Simulation summary

According to DD-RSH-CAM, monoclinic Cl2 H1 K1 (C2/c, No. 15) has a computed band-gap energy of 9.30 eV.
According to PET-OMat-S (machine-learned potential), tetragonal Rh1 Ta5 (P4/mmm, No. 123) ((001) plane strained biaxially by +2%, remaining dimensions unchanged) (remark: without LO-TO splitting) has a top zone-centre optical mode of 167 cm⁻¹.
At the evGW@r²SCAN level, rhombohedral Cd1 Li1 P1 (R3̄m, No. 166) shows a computed band-gap energy of 1.74 eV. Experimentally, Cd1 Li1 P1 (half-Heusler, F-43m) has a band gap of 1.3 eV.
At the r²SCAN level, tetragonal Cu1 Pt2 W1 (P4/mmm, No. 123) (biaxially strained by +0.75% in the (100) plane) shows a c lattice constant of 7.496 angstrom, a density of 18.25 g/cc, a mean nearest-neighbour distance of 2.703 angstrom, a minimum distance from Cu to its nearest neighbors of 2.689 angstrom, a longest Cu bond length in the first coordination shell of 2.800 angstrom and a lattice strain Δd/d0 of the (100) planes of -0.562 %.
According to GGA-PBEsol, hexagonal Ba1 Ga4 La1 (P6/mmm, No. 191) has a computed band-gap energy of 0.00 eV.
At the GGA-PBEsol level, orthorhombic F3 K1 Li2 (Immm, No. 71) shows a lowest zone-center optical phonon frequency (negative if imaginary) of 126.3 cm⁻¹, an orientationally averaged electronic relative permittivity εr,∞ of 2.074, an average lattice thermal conductivity at room temperature of 3.128 W/(m K), a Tr(κL)/3 at room temperature with zero isotopic mass variance of 3.141 W/(m K) and a long-wavelength refractive index n∞ averaged over polarisation directions of 1.440.
According to SevenNet-0+D3(BJ) (machine-learned potential), trigonal As2 F2 O6 Ti1 (P3̄m1, No. 164) has a lowest zone-center optical phonon frequency (negative if imaginary) of -104.0 cm⁻¹.
According to PET-OMAD-S (machine-learned potential), orthorhombic Ag1 P1 S1 (Pnma, No. 62) (biaxially strained by +1.2% in the (001) plane) has a strain energy of 1.271 meV/atom and an average in-plane normal stress (+ tensile, − compressive) of 0.805 GPa.
According to PET-OMat-S (machine-learned potential), orthorhombic Al1 As1 B1 Sb1 (Pmm2, No. 25) has a Hill shear modulus of 41.40 GPa, a polycrystalline Young's modulus (Hill) of 104.9 GPa, a VRH Poisson's ratio of 0.266, a calculated Vickers hardness (empirical relation) of 6.252 GPa, a longitudinal wave speed cL in a polycrystal of 5.332 km s⁻¹ and an isotropic aggregate VS of 3.009 km s⁻¹.
At the PET-OMAD-S (machine-learned potential) level, GeSi6C7 (I-4m2) shows an E_f of -0.18 eV/atom.
At the LDA level, CsNbO3 (R3m) (remark: without LO-TO splitting) shows a top zone-centre optical mode of 595 cm⁻¹.
According to GGA-PBEsol, rhombohedral Al3 Ga1 In1 P5 (R3m, No. 160) has a bulk elastic modulus of 82 GPa.
At the r²SCAN level, monoclinic As3 Be2 P1 Si2 (C2, No. 5) shows an average volume per atom of 18.3 A^3/atom.
At the HSE level, orthorhombic C1 Mo1 N2 Nb3 (Immm, No. 71) shows a computed band-gap energy of 0.00 eV.
According to r²SCAN, hexagonal Ag2 Ni1 Sn2 (P6̄m2, No. 187) (constrained to the NiCu₂Sn₂ lattice) has a mean density of states in a window of roughly ±0.2 eV centred on EF of 0.226 states/eV per atom.
At the HSE level, triclinic As1 Ge2 P2 Sb1 Zn2 (P1, No. 1) shows a lowest zone-center optical phonon frequency (negative if imaginary) of 76.01 cm⁻¹.
According to LDA+U, hexagonal Ag1 Al2 Cu1 O4 (P6̄m2, No. 187) has a computed direct gap Eg,dir of 2.981 eV.
According to PET-OMAD-S (machine-learned potential), orthorhombic Al2 As2 In1 P1 (Immm, No. 71) (remark: without LO-TO splitting) has a top zone-centre optical mode of 284 cm⁻¹.
According to r²SCAN, Ca3PCl3 (Pm-3m) has a Hill shear modulus of 29.91 GPa, a polycrystalline Young's modulus (Hill) of 73.07 GPa, an elastic modulus C11 of 103.6 GPa, an elastic modulus C12 of 13.80 GPa and an elastic modulus C44 of 22.67 GPa.
According to HSE, tetragonal ordered Ti₁.₅Hf₀.₅Cu (P4/mmm, No. 123) (constrained to the Sc₃HfCu₂ lattice) has a mean density of states in a window of roughly ±0.2 eV centred on EF of 0.622 states/eV per atom, an electron spin polarization in an energy window around EF of -4.69 % and a largest atomic spin magnetic moment of 1.423 μB.
At the HSE level, orthorhombic Au1 Cs1 Te2 Zn1 (Cmme, No. 67) shows a computed direct gap Eg,dir of 2.736 eV, a hole conductivity effective mass (directional harmonic mean) of 0.565 m0, a Hill shear modulus of 5.16 GPa, a polycrystalline Young's modulus (Hill) of 13.95 GPa, a VRH Poisson's ratio of 0.351 and a longitudinal wave speed cL in a polycrystal of 1.933 km s⁻¹.
At the revTPSS level, rhombohedral Ir1 Sc2 Ti3 (R3̄m, No. 166) (remark: doubtful: it includes the strain energy of another functional's geometry) shows an E_f of -0.29 eV/atom.
At the r²SCAN level, CrB-type tantalum monoboride (ε_[001] = +0.75%, uniaxial) shows an average volume per atom of 11.3 A^3/atom. In experiments on unstrained TaB (Cmcm), the volume is 11.21 Å³/atom (diffraction).
According to HSE, Hf2ZrRh (P4/mmm) (+1.6% uniaxial strain along [110], other dimensions held) has a computed band-gap energy of 0.00 eV.